## intermetallic Al2Cu [No. 63], (010) surface, 5.8 Å film
r²SCAN+D3(BJ)-ATM results
calculated band gap: 0.00 eV
experimental value: bulk Al2Cu (Al2Cu type, I4/mcm): band gap 0 eV (a metal, no gap)

## Pb3C2Ge [No. 156], (11-20) surface, 7.8 Å film
PBE results
remark: doubtful: it includes the strain energy of another functional's geometry
surface energy σ: 0.50 J/m2

## B2AsSb [P3m1], (11-20) surface, 7.1 Å film
PBEsol results
electron affinity χ: 4.28 eV

## ordered Zr0.5Ti0.5Si [No. 11], (010) surface, 5.5 Å film
LDA results
mean NN distance: 2.469 Å
separation of the film's two opposite outermost atomic planes: 3.861 Å
shortest interatomic contact: 2.357 Å

## AlBN2 [Imm2]
PET-OMat-S (machine-learned potential) results
remark: doubtful: it includes the strain energy of another functional's geometry
formation enthalpy: -0.96 eV/atom

## ordered WS1.5Se0.5 [No. 10], atomically thin sheet, 1 layer
LDA results
remark: doubtful
ionization potential: 5.98 eV

## BaZrO3 [I4/mcm]
SevenNet-l3i5+D3(BJ) (machine-learned potential) results
bulk elastic modulus: 147 GPa

## HfZr2SSe5 [No. 8]
PBE+D3(BJ) results
volume per atom: 23.9 Å³/atom

## ordered Hf0.5Ti0.5O2 [No. 11], neutral Ti vacancy defect (v_Ti), 24-atom cell, from the pure elements
PBE results
formation energy E_f: 12.01 eV

## cobalt nickel boride (Co3NiB2) [No. 42]
revPBE results
remark: doubtful: it includes the strain energy of another functional's geometry
formation enthalpy: -0.18 eV/atom

## β-gallium(III) oxide [No. 12], (100) surface, 17.9 Å film
PBE+D3 results
calculated band gap: 2.23 eV
experimental value: bulk Ga2O3 (β, C2/m): optical gap 4.7 eV (single crystal, (100) face, UV transmission)

## intermetallic NiCu5 [No. 12]
PBEsol results
cell parameter a: 4.348 Å
cell length b: 7.546 Å
lattice constant c: 4.343 Å
D_calc: 9.283 g/cc
mean NN distance: 2.503 Å
conventional unit-cell parameter β: 109.1 deg

## cobalt nickel silicide (CoNi2Si6) [No. 71], Al-for-Si substitution (Al_Si) (next to 2 Co and 2 Ni), 1 in 24
PBEsol results
DOS within ~0.4 eV of E_F: 0.173 states/eV per atom

## In3AsSb2 [No. 119], (100) surface, 4.5 Å film
PBEsol results
electron affinity χ: 3.95 eV

## Pt [Fm-3m], (001) surface, 15.9 Å film
WC+SOC results
DOS within ~0.2 eV of E_F: 1.762 states/eV per atom

## Pt3Cu [Pmmm], (110) surface, 9.0 Å film
MEAM (force field) results
surface energy σ: 1.65 J/m2

## RuIrPtNiAl4 [No. 47], Zn-for-Pt substitution (Zn_Pt), 1 in 4
PBEsol results
DOS within ~0.4 eV of E_F: 0.351 states/eV per atom

## CuCrBr4 [P2/m], sheet, 1 layer
vdW-DF2 results
work function: 5.77 eV

## tin zinc selenide (SnZnSe2) [No. 160]
MACE-MPA-0+D3(BJ) (machine-learned potential) results
Hill shear modulus: 11.89 GPa
Hill-averaged Young's modulus: 31.42 GPa
elastic tensor component C11: 66.59 GPa
elastic tensor component C12: 29.66 GPa
elastic tensor component C13: 10.37 GPa
elastic tensor component C33: 42.87 GPa

## HfTaSi [Amm2], (010) surface, 3.5 Å film
PBEsol results
DOS within ~0.2 eV of E_F: 0.968 states/eV per atom

## ruthenium disulphide [No. 58], (001) surface, 9.0 Å film
PBE results
ionization potential: 4.92 eV

## ordered In0.5Ga0.5Se0.5Te0.5 [No. 160], atomically thin sheet, 1 layer
HSE06@PBE results
calculated band gap: 1.03 eV

## intermetallic BaSn [No. 63], (100) surface, 8.1 Å film
PBE results
surface energy σ: 0.68 J/m2

## cobalt zinc fluoride (Co3ZnF8) [No. 10]
PBE+U results
calculated band gap: 3.61 eV

## ε-InSe [P-6m2], sheet, 2 layers
PBE+D3(BJ) results
calculated band gap: 1.04 eV
experimental value: InSe (P-6m2): optical gap 1.9 eV (film, 2 layers, 300 K, photoluminescence)

## Si2N2O [Cmc21], (110) surface, 18.9 Å film
SCAN results
electron affinity χ: 2.67 eV

## HfSTe [No. 156]
PBE+D3(BJ) results
average v_F: 3.877 10⁵ m/s

## ordered Ta0.5Nb0.5Co2 [No. 216], neutral Co vacancy defect (v_Co), 24-atom cell, from the pure elements
PBE results
formation energy E_f: 2.13 eV

## TiSnSSe3 [No. 6], atomically thin sheet, 2 layers
LDA results
DOS within ~0.2 eV of E_F: 0.226 states/eV per atom

## HfZr3O8 [Amm2], neutral Zr vacancy (site 1 of 2), 24-atom cell
PBEsol results
mean outward relaxation of the nearest neighbours around the defect: 0.122 Å
maximum displacement of a host atom from its unrelaxed position: 0.253 Å

## B2 WMo [Pm-3m], (110) surface, 17.8 Å film
rev-vdW-DF2 results
work function: 4.86 eV

## platinum palladium silicide (PtPdSi2) [No. 11]
PET-MAD-S 1.6 (machine-learned potential) results
volume per atom: 15.0 Å³/atom